Calculated properties

DFT-r2SCAN run on CrCu3S4 [P-43m, cubic] finished: volume = 19.5 Å^3/atom
r2SCAN+U run on LiMnO4V [Cmcm, orthorhombic] finished: volume = 11.3 Å^3/atom; vs measured: volume 11.45 Å³/atom (297 K, diffraction)
r2SCAN+U run on Sr2Co(SeO3)3 [P-1] finished: volume = 15.2 Å^3/atom
DFT-r2SCAN run on SrAg2GeSeS3 [P1] finished: volume = 23.4 Å^3/atom
DFT-r2SCAN run on NaO6Pr2Ru [P21/c, monoclinic] finished: volume = 13.1 Å^3/atom; vs measured: volume 12.89 Å³/atom (diffraction)
DFT-r2SCAN run on Ba2O9P2Te [P-1, triclinic] finished: volume = 15.4 Å^3/atom
r2SCAN+rVV10 run on K2NiF4-type cesium tetrachlorocadmate finished: volume = 33.0 Å^3/atom; vs measured: volume 33.36 Å³/atom (diffraction)
r2SCAN+rVV10 run on F3GaH3N [Aem2, orthorhombic] finished: volume = 8.8 Å^3/atom; vs measured: volume 9.14 Å³/atom (diffraction)
r2SCAN+U run on BaCuF7Fe [Cc, monoclinic] finished: volume = 13.2 Å^3/atom; vs measured: volume 13.19 Å³/atom (diffraction)
DFT-r2SCAN run on Cu3DyO8Pb2Sr2 [P4/mmm, tetragonal] finished: volume = 14.2 Å^3/atom
DFT-r2SCAN run on Ga2(SeO3)3 [P63/m] finished: volume = 17.7 Å^3/atom
DFT-r2SCAN run on CaNb3O8 [Cm] finished: volume = 14.4 Å^3/atom
r2SCAN+U run on BaMn3O14P4 [P21/c, monoclinic] finished: volume = 12.7 Å^3/atom; vs measured: volume 12.66 Å³/atom (293 K, diffraction)
DFT-r2SCAN run on CNaNpO5 [Pmn21, orthorhombic] finished: volume = 14.2 Å^3/atom; vs measured: volume 14.16 Å³/atom (diffraction)
DFT-r2SCAN run on kesterite CZGS [I-4, tetragonal] finished: volume = 18.5 Å^3/atom
DFT-r2SCAN run on N4Sc4Ti [I4/m, tetragonal] finished: volume = 12.3 Å^3/atom